r²SCAN run on TbGdO2Se (#156) finished: total magnetization excluding the 4f moments of terbium = 0.00 μB per formula unit
r²SCAN run on Cr4CdAgSe8 (#216) finished: Cr–Se nearest-neighbor distance = 2.53 Å, Ag–Se nearest-neighbor distance = 2.58 Å, Cd–Se nearest-neighbor distance = 2.60 Å
r2SCAN+U run on IrPuKO6 (#74) finished: Ir–O nearest-neighbor distance = 1.89 Å, Pu–O nearest-neighbor distance = 2.06 Å, K–O nearest-neighbor distance = 2.86 Å
HSE06 run on IrAg3Br2Cl6 (#12) finished: theoretical band-gap energy = 0.00 eV
r²SCAN run on Co10Mn4VSi5 (#166) finished: average Bader volume of V = 8.8 Å^3, average Bader volume of Mn = 9.5 Å^3, average Bader volume of Co = 11.3 Å^3, average Bader volume of Si = 11.8 Å^3
r²SCAN run on Y3Si3O10F (P21/c) finished: r²SCAN bandgap excluding SOC = 5.94 eV
r²SCAN run on InRu5V4 (#123) finished: bulk modulus B = 225 GPa
r²SCAN run on Ru6Hf2C (#225) (remark: metallic, and in good metals electrons carry most of the heat) finished: Wiedemann–Franz estimate of κe at T = 300 K = 38 W/m·K, bulk-to-shear modulus ratio = 2.17, longitudinal sound velocity vL = 5.82 km/s, transverse elastic wave velocity vt = 3.11 km/s, vm = 3.48 km/s, Debye temperature θD = 429 K, theoretical minimum κL = 1.2 W/m·K
r²SCAN run on Rh19Sr5P12 (#189) finished: electron occupation of the 4d subshell per rhodium atom = 8.3, occupied Rh 4d band center relative to the Fermi level = -3.24 eV, electron occupation of the 3p subshell per phosphorus atom = 3.6, occupied P 3p band center relative to the Fermi level = -5.18 eV
r²SCAN run on Pd4LaSb2 (#136) finished: single-crystal elastic constant C11 = 146 GPa, single-crystal elastic constant C12 = 102 GPa, single-crystal elastic constant C13 = 102 GPa, single-crystal elastic constant C33 = 180 GPa, single-crystal elastic constant C44 = 47.3 GPa, single-crystal elastic constant C66 = 49.1 GPa
r²SCAN run on PdNdSb2 (#129) finished: bare Drude plasma energy = 4.06 eV, minimum unscreened plasma energy over polarizations = 2.38 eV, ħω of the lowest plasmon = 15.28 eV, plasmonic quality factor −ε1/ε2 at 633 nm = 0.34, solar absorptivity of the opaque material = 40 %, luminous transmittance T_lum for a 10 nm thin film = 39 %
r²SCAN run on ordered Hf0.5Zr0.5Ni2In (#187) finished: magnitude of CQ(Zr) = 22.0 MHz, highest NQR transition frequency for Zr = 6.60 MHz, electric field gradient Vzz at In = 20.3 ×10²¹ V/m², asymmetry parameter of the electric field gradient at In = 0.00, magnitude of CQ(In) = 379 MHz, highest NQR transition frequency for In = 63.2 MHz
r2SCAN+rVV10 run on GeF2 (#15) finished: average Bader volume of Ge = 18.0 Å^3, average Bader volume of F = 14.0 Å^3
r²SCAN run on InNiSc3 (#194) finished: ρλ along the worst axis = 41.7 ×10⁻¹⁶ Ω m²
r²SCAN run on Rh7La3P2 (#65) finished: R(450 nm) = 52 %, R(550 nm) = 54 %, R(633 nm) = 58 %, R(650 nm) = 58 %
r²SCAN run on Ga3RhRu2Sc3 (#189) finished: ΔHf = -0.69 eV/atom
r²SCAN run on In (Fm-3m) finished: CIELAB lightness L* = 96, CIELAB a* = 0.00, CIE 1976 b* coordinate = -1, CIE 1976 a,b chroma = 1
r²SCAN run on Ir8YLa3 (#160) finished: R(450 nm) = 56 %, R(550 nm) = 61 %, R(633 nm) = 72 %, R(650 nm) = 72 %
r²SCAN run on AlZr3Hf3Sb2 (#189) finished: electron occupation of the 5s subshell per antimony atom = 1.4, occupied Sb 5s band center relative to the Fermi level = -10.46 eV, electron occupation of the 5p subshell per antimony atom = 3.6, occupied Sb 5p band center relative to the Fermi level = -3.81 eV
r2SCAN+rVV10 run on NbPtTe5 (Cmcm) finished: 5d-projected local density of states at the Fermi level per eV per platinum atom = 0.10, 4d-projected local density of states at the Fermi level per eV per niobium atom = 0.19, 5s-projected local density of states at the Fermi level per eV per tellurium atom = 0.008, 5p-projected local density of states at the Fermi level per eV per tellurium atom = 0.22
r²SCAN run on Nb6Mo5Ga (Immm) finished: single-crystal elastic constant C11 = 314 GPa, single-crystal elastic constant C12 = 150 GPa, single-crystal elastic constant C13 = 172 GPa, single-crystal elastic constant C22 = 343 GPa, single-crystal elastic constant C23 = 146 GPa, single-crystal elastic constant C33 = 311 GPa
r2SCAN+rVV10 run on C9H10Cl2N2 (#2) finished: volume per atom = 10.0 Å3/atom [experimental value: volume 10.64 Å³/atom (295 K, diffraction)]
r²SCAN run on RhMnNbTi (#99) finished: maximum spin moment within an atomic sphere = 3.18 μB
r²SCAN run on AlW (#227) finished: 5d-projected local density of states at the Fermi level per eV per tungsten atom = 0.23, 3p-projected local density of states at the Fermi level per eV per aluminum atom = 0.072